Computed values

compound  symmetry  case  theory  result  observed
Sc4GaN5  I4/mmm  -  PET-OMAD-S (machine-learned potential)  min. optical phonon freq. at Γ (imag. as negative) 50.89 cm-1  -
δ3-molybdenum mononitride  -  biaxial ε$_{∥}$ = +1%, (0001) plane  DFT (LDA)  electronic DOS in a window of about ±0.4 eV centered on the Fermi energy 0.404 states/eV per atom  -
Al$_{4}$AsSb$_{3}$  P3m1  -  PET-MAD-S 1.6 (machine-learned potential)  second-order elastic constant C$_{44}$ 24.56 GPa  -
MgSiP2  P3m1  -  DFT-PBE  cell volume per atom 21.8 Å^3/atom  MgSiP2 (I-42d): volume = 20.65 Å³/atom (diffraction)
InGa$_{3}$Sb$_{4}$  Pmm2  -  DFT-PBEsol  E$_{f}$ -0.10 eV per atom  -
magnesium plumbide (Mg$_{2}$Pb)  P$\bar{3}$m1  -  PET-MAD-S 1.6 (machine-learned potential)  bulk modulus K 39 GPa  Mg2Pb (Fm-3m): bulk modulus = 38.6 GPa (Voigt average from measured stiffnesses)
Sn$_{4}$SiGe$_{3}$  Cm  (001) biaxial strain, ε$_{∥}$ = +3%, ε$_{⊥}$ = 0  optB88-vdW  electronic DOS in a window of about ±0.2 eV centered on the Fermi energy 0.126 states/eV per atom; strain energy E$_{s}$ 16.98 meV per atom; ⟨σ$_{∥}$⟩ (tension positive) 2.767 GPa  -
TaWIr$_{2}$  P4/mmm  -  DFT-PBEsol  electronic DOS in a window of about ±0.2 eV centered on the Fermi energy 0.628 states/eV per atom; average Fermi velocity 6.210 10⁵ m/s  -